PBEsol run on rock-salt sodium bromide finished: bulk elastic modulus = 22 GPa [expt.: bulk modulus = 19.9 GPa (rocksalt, 293 K)]
r2SCAN run on ScAlN2 in P4/mmm, -0.8% biaxial strain in the (001) plane finished: elastic strain energy = 2.044 meV/atom, ⟨σ_∥⟩ (tension positive) = -3.897 GPa
r²SCAN+rVV10 run on SnGeSb2Te5 in R3m finished: volume = 32 Å³/atom
PBEsol run on Ge₉C in R3m, No. 160, ε_[0001] = +1.6%, uniaxial finished: lowest optical phonon frequency at Γ (imaginary shown as negative) = 47.05 1/cm
HSE06 run on Cs₄Sn₃PbSb₄ in P3m1, No. 156 finished: Γ-point frequency of the computational cell's topmost phonon branch = 162.7 1/cm, E_mix (ref. CsSnSb and CsPbSb, both P3m1) = 0.833 meV/atom
r2SCAN run on TiCu₂Al in Fm3̄m, No. 225, +2% equibiaxial strain in (110) finished: crystal density = 6.109 g/cm^3, average nearest-neighbor distance = 2.580 Å, shortest center-to-vertex distance in the Cu coordination polyhedron = 2.575 Å, distance from Cu to its farthest first-shell neighbor = 2.651 Å, out-of-plane strain normal to (110) = -1.334 %
HSE06 run on CaInVF₆ in P312, No. 149 finished: lowest optical phonon frequency at Γ (imaginary shown as negative) = 48.36 1/cm
r2SCAN run on FePtMnNi5 in P4/mmm finished: total magnetic moment per atom = 1.3 Bohr magnetons per atom
rMS-RPBEl run on Ag₂InBS₄ in I4̄, No. 82 finished: theoretical band-gap energy = 1.2 eV
SevenNet-l3i5 (machine-learned potential) run on Sc2PbSnO6 in R3, +3% biaxial strain in the (0001) plane (remark: without LO-TO splitting) finished: highest-frequency Γ mode without LO–TO splitting = 589 1/cm
r2SCAN run on ordered InP₀.₅Sb₀.₅ in R3m, No. 160, under an applied pressure of 1.5 GPa finished: density of states within about 0.2 eV of the Fermi energy = 0.029 states/eV per atom
PBEsol run on Rb₂MgSiSe₄ in I4̄2m, No. 121 finished: G_VRH = 12.21 GPa, Hill Young's modulus E_H = 31.19 GPa, second-order elastic constant C11 = 41.41 GPa, second-order elastic constant C12 = 11.37 GPa, second-order elastic constant C13 = 9.03 GPa
PBEsol on HSE06 bands with spin–orbit coupling run on Mg₂Si (magnesium silicide) in Fm3̄m, No. 225, +3% shear, axes [001] and [110] finished: electron mobility averaged over all directions at room temperature = 492.8 cm²/(V s), 300 K hole mobility μ_p, avg. over crystal directions = 240.9 cm²/(V s) [expt.: unstrained Mg2Si (Fm-3m): electron mobility = 405 cm²/(V s) (300 K), hole mobility = 65 cm²/(V s) (300 K, Hall mobility)]
PBEsol run on Pd₄AgAu₃ in R3̄m, No. 166 finished: density of states within about 0.4 eV of the Fermi energy = 0.760 states/eV per atom, Γ-point frequency of the computational cell's topmost phonon branch = 203.7 1/cm, E_mix (ref. PdAg and PdAu, both R3̄m) = -10.96 meV/atom
r²SCAN+SOC run on Hf₆ScInN₂ in Amm2, No. 38 (remark: doubtful: it includes the strain energy of another functional's geometry) finished: formation enthalpy = -0.8 eV atom⁻¹
HISS run on zinc-blende mercuric telluride, under an applied pressure of 8 GPa finished: theoretical lowest direct bandgap = 0.665 eV [expt.: HgTe (F-43m) at ambient pressure: band gap = 0 eV (a semimetal, at an unstated temperature)]
r2SCAN run on Ga₇AlAs₇Bi in R3m, No. 160 (remark: metallic, and in good metals electrons carry most of the heat; the lattice part leaves out scattering by electrons, so may be too high) finished: lowest optical phonon frequency at Γ (imaginary shown as negative) = 25.08 1/cm, lattice thermal conductivity (κ_xx + κ_yy + κ_zz)/3 at room temperature = 13.26 W/mK, in-plane (⊥ c) lattice thermal conductivity at room temperature = 16.93 W/mK, average lattice thermal conductivity of the isotopically pure crystal at room temperature = 13.49 W/mK
SOGGA11 run on NbPt₂ in Immm, No. 71, +0.8% equibiaxial strain in (001) finished: theoretical band-gap energy = 0.0 eV
PBEsol run on SrYSi in P4/nmm, No. 129 finished: intrinsic resistivity at 300 K = 107 micro-ohm cm
HSE06 run on MnSiO₃ (manganese metasilicate) in R3̄, No. 148, +0.8% equibiaxial strain in (0001) (remark: without LO-TO splitting) finished: highest-frequency Γ mode without LO–TO splitting = 794 1/cm
PET-OMat-S (machine-learned potential) run on Pd₅Sn₇ in I4mm, No. 107, ε_[100] = -1.5%, uniaxial finished: lowest optical phonon frequency at Γ (imaginary shown as negative) = 51.81 1/cm
BLYP run on HfNbCN in I4₁md, No. 109 finished: density of states within about 0.2 eV of the Fermi energy = 0.302 states/eV per atom
HSE06 run on Pd₃TeS₃Se₂ in Cm, No. 8 finished: theoretical band-gap energy = 0.0 eV
PET-OMat-S (machine-learned potential) run on BaAgAl6 in P4/mmm finished: lowest optical phonon frequency at Γ (imaginary shown as negative) = -108.8 1/cm
PBEsol run on Fe₂Ni₃Au in P4/mmm, No. 123 finished: lowest optical phonon frequency at Γ (imaginary shown as negative) = 73.99 1/cm
r²SCAN+D3(BJ) run on ordered Sn₀.₅Ge₀.₅ in Pmna, No. 53 finished: volume = 28 Å³/atom
r2SCAN run on Pb2O3 in P21/c, +3% uniaxial strain along [100], other dimensions held finished: theoretical band-gap energy = 1.3 eV
MVS run on ScTaO4 in C2/m finished: theoretical band-gap energy = 4.5 eV
mBEEF run on CaSn₂Se₂S in Amm2, No. 38 finished: volume = 26 Å³/atom
r²SCAN+rVV10 run on Sr₂GeS₄ in P2₁/m, No. 11 finished: formation enthalpy = -1.7 eV atom⁻¹
PBEsol run on BaIrRhB₂ in I4̄m2, No. 119 finished: volume = 17 Å³/atom
HSE06 run on LiHfPtTl in F-43m finished: lowest optical phonon frequency at Γ (imaginary shown as negative) = 124.6 1/cm